We ran r2SCAN on a neutral Pb antisite on the S site in MgPb2S2Se (P-3m1) (24-atom cell) and found that its mean outward shift of the defect site's first shell of neighbours is 0.150 Å and its largest shift of a host atom is 0.284 Å.

We ran BEEF-vdW on an In substitutional on Sn in SnGe11 (R3) (1 in 4) (remark: doubtful: it includes the strain energy of another functional's geometry) and found that its substitution energy is 0.41 eV.

When zinc-blende CuCl (F-43m) is calculated with r2SCAN, the volume is 19.2 Å³ per atom. In experiments on it, the volume is 19.90 Å³/atom (diffraction).

We ran r2SCAN on the (010) FePd6Au5 surface (Cmmm) (6.0 Å film) and found that its spin polarisation near the Fermi level is -33.51 % and its largest spin moment on one atom is 3.670 μB.